Benchmark for half-Heusler ErAuPb

Lattice constant a
- calculated, PBEsol: 6.778 Å
- measured: 6.694 Å

Volume
- calculated, r2SCAN: 25.5 Å³/atom
- measured: 25.00 Å³/atom (diffraction)